Calculated properties

GeSiO$_4$ (space group C2); HSE03; computed smallest direct gap 5.940 eV
ThSbSe (space group P4/nmm); GGA-PBEsol; volume 26 Å³ per atom
theta-alumina, -3% equibiaxial strain in (001); GGA-PBEsol; volume 9 Å³ per atom [experiment: unstrained Al2O3 (C2/m): volume 9.37 Å³/atom (diffraction)]
RuRh (space group P3m1), on the lattice of RuCo; GGA-PBEsol; density of states within about 0.2 eV of the Fermi level 0.863 states/eV per atom
MoHfN$_2$ (space group P$\bar{6}$m2); DFT-LDA (remark: doubtful: it includes the strain energy of another functional's geometry); energy of formation -1.2 eV per atom
SbI$_3$ (antimony triiodide), freestanding sheet; r2SCAN meta-GGA; ionization potential 6.4 eV
HgCd$_3$S$_4$ (space group P3m1), +2% uniaxial deformation along [11$\bar{2}$0]; GGA-PBEsol; computed smallest direct gap 0.457 eV
Ni$_4$N (tetranickel nitride) (space group Pm$\bar{3}$m), +1% equibiaxial strain in (110); GGA-PBEsol; net moment 0.3 μB per atom
Ni$_2$PtRuZr$_2$Si$_4$ (space group C222); GGA-PBE; lattice constant a 5.429 Å; lattice constant b 10.08 Å; lattice constant c 5.433 Å; density 7.910 g/cm³; mean distance to the nearest neighbour 2.451 Å
Cs$_2$O$_6$IBr (space group Cm), -2% equibiaxial strain in (001); SevenNet-0 (machine-learned potential); volume 21 Å³ per atom
WSSe (space group R3m); rev-vdW-DF2; shear modulus (Hill average) 38.54 GPa; Young's modulus (Hill average) 93.78 GPa; elastic constant C11 216.8 GPa; elastic constant C12 46.06 GPa; elastic constant C13 14.51 GPa
FeLiS$_2$O$_8$ (space group C2/m); PBE+U; largest spin moment on one atom 4.257 μB [experiment: FeLiS2O8 (P21/c): ordered moment 4.33 μB (for Fe, 1.85 K, neutron powder diffraction)]
ReVHf (space group Imma), +2% uniaxial deformation along [100]; GGA-PBEsol; volume 16 Å³ per atom
InGaO3 (space group P63/mmc); r2SCAN meta-GGA; volume 12 Å³ per atom [experiment: volume 11.42 Å³/atom (diffraction)]
VCrCN (space group P4/mmm); GGA-PBEsol (remark: doubtful); net moment 0.2 μB per atom
NaLi7O4 (space group Cm); GGA-PBE; computed smallest direct gap 4.399 eV